First-principles data

[PBE] Ag₂BaSnS₄ (No. 23): D_calc = 4.77 g/cm³, signed distance to the hull of all other phases (positive above) = -43 meV per atom, E_coh per atom = 3.58 eV/atom; vs lab value: density 4.99 g/cm³ (orthorhombic, single crystal, X-ray density)
[HSE06] BiAuTe₂ (No. 156): calculated energy band gap = 0.42 eV
[r²SCAN] Ag2BCl5 (P-1): magnetization M = 0.00 μ_B/atom
[PBEsol] YCrO4 (I41/amd): mean atomic volume = 13.0 A^3/atom; vs lab value: volume 13.17 Å³/atom (diffraction)